Computed values

CaOs2O6 in P-31m / DFT-HSE06 / calculated smallest valence-to-conduction band separation at the same k-point 2.54 eV / bandgap calculated with spin–orbit coupling (SOC) 2.23 eV
Rb3Sb10Sn6TlZn7 in R3c / DFT-HSE06 / enthalpy of formation -0.21 eV/atom
CuAu2O4 in I41/a, temperature: 300 / Boltzmann equation in PET-MAD, on a structure that the potential relaxed and DFT didn't / proportion of lattice thermal conductivity due to interband phonon tunnelling at 300 K (Boltzmann transport, machine-learned interatomic potential) 1.09 % / proportion of heat-carrying phonon scattering due to 4-phonon interactions at 300 K (Peierls-Boltzmann equation, machine-learning force field) 4.3 % / phonon mean free path at 50% cumulative lattice thermal conductivity at 300 K (BTE, machine-learning potential) 80.2 nm / lattice thermal conductivity κa at 300 K (Boltzmann transport, ML potential) 20.97 W/m-K / MLIP-BTE κl ∥ b at 300 K 20.97 W/m-K / MLIP-based BTE lattice thermal conductivity along c at 300 K 18.89 W/m-K
In4Al4SnSiTe8 in P-4 / DFT-HSE06 / calculated smallest valence-to-conduction band separation at the same k-point 1.78 eV
O6PbSrTi2(114) slab in I4mm / r2SCAN+rVV10 (remark: may be polar) / surface energy per unit area 1.57 J/m^2
LaMg3Pd2 in P6/mmm / DFT-r2SCAN / largest atom-resolved magnetic moment 0.11 μB / magnetisation μ0M 0.04 T / magnitude of the spin polarisation P at the Fermi energy 4 %
FeGe7Mn8N16 in P2 / r2SCAN+DMFT at 600 K with a fixed double counting, paramagnetic, with an assumed rate for phonons / dc resistivity ρ at T = 600 K (DMFT) 2211 μΩ·cm / DMFT thermopower in the paramagnetic state at 600 K -21 μV/K
chalcopyrite Ga0.5Al0.5N / DFT-HSE06 / calculated smallest valence-to-conduction band separation at the same k-point 4.27 eV
HfTi2TaN4 in C2/m / DFT-r2SCAN / modulus of rigidity 192 GPa / Young's modulus E 474 GPa
BaCa2Te3 in P-3m1 / DFT-r2SCAN / net magnetization 0.00 μ_B/atom
Al2Ge4O9 in R3 / DFT-HSE06 / volume per atom 13.1 Å³ per atom
P6Pd20Pm3 in Fm-3m / DFT-r2SCAN / enthalpy of formation -0.75 eV/atom
LaO4Sr3 in I4/mmm / DFT-r2SCAN / optical transmission window width above the lowest-energy plasmon 3.13 eV / spectral bandwidth of optical hyperbolicity 0.00 eV / chroma 17 / L* value 26 / colour coordinate a* 5 / b* 16
DyBO3 in R-3c / DFT-r2SCAN / enthalpy of formation -3.36 eV/atom
K7Ba5Cu7O12 in P-1 / r2SCAN+U / bulk modulus B 49 GPa
O9Sm2Zr3 in P-1 / DFT-r2SCAN / static dielectric constant 32.6
BaNbO6TiTl in R3m / r2SCAN, of the electrons alone, at long wavelengths / double refraction 0.139 / RI 2.396
clausthalite (lead selenide) / DFT-r2SCAN / bulk modulus B 52 GPa; vs observed: bulk modulus 54 GPa (cubic, from elastic constants)
BCuSe2 in Pna2_1 / DFT-HSE06 / net magnetization 0.00 μ_B/atom
InKSb4(001) slab in Pnma / DFT-r2SCAN / surface energy per unit area 0.38 J/m^2
rutile titanium dioxide in P4_2/mnm / DFT-r2SCAN / enthalpy of formation -3.31 eV/atom; vs observed: formation enthalpy -218 kcal/mol (rutile, 298 K)
LiLuMg18S4Se16 in P3m1 / DFT-HSE06 / calculated VBM–CBM gap 0.74 eV
O8SiSn6 in F-43m / r2SCAN with independent particles and G0W0's gap, where absorption reaches 1 per μm (remark: by direct transitions alone, 0.50 eV above the indirect gap) / optical absorption edge taken at α = 1 μm⁻¹ 3.37 eV
O3PtZn2 in P-4m2 / DFT-r2SCAN / density ρ 8.50 g/cm^3 / formation energy with respect to competing phases 58 meV/atom / atomisation energy per atom 4.07 eV/atom
AsTe4Y5 in I4/mmm / r2SCAN+rVV10 / density ρ 6.09 g/cm^3 / formation energy with respect to competing phases 35 meV/atom / atomisation energy per atom 5.11 eV/atom / density of states at the Fermi level 0.40 per eV per atom
ordered CdTe0.25S0.75(10-10) slab in P3m1 / DFT-r2SCAN / surface energy per unit area 0.31 J/m^2
zinc-blende GeSi in F-43m, temperature: 300 / r2SCAN+rVV10 / r2SCAN BTE lattice thermal conductivity along c at 300 K 136.47 W/m-K
Nb3C2N in P63/mmc / DFT-r2SCAN / enthalpy of formation -0.80 eV/atom
rhombohedral BaTiO3 in R3m / r2SCANh / volume per atom 12.9 Å³ per atom; vs observed: volume 12.83 Å³/atom (diffraction)
Ca9FeO10 in C2/m / r2SCAN+U / modulus of rigidity 79 GPa / Young's modulus E 195 GPa
Be7O6S in R3 / DFT-r2SCAN / volume per atom 7.8 Å³ per atom
Al2Bi3KSn in R3m / DFT-r2SCAN / net magnetization 0.00 μ_B/atom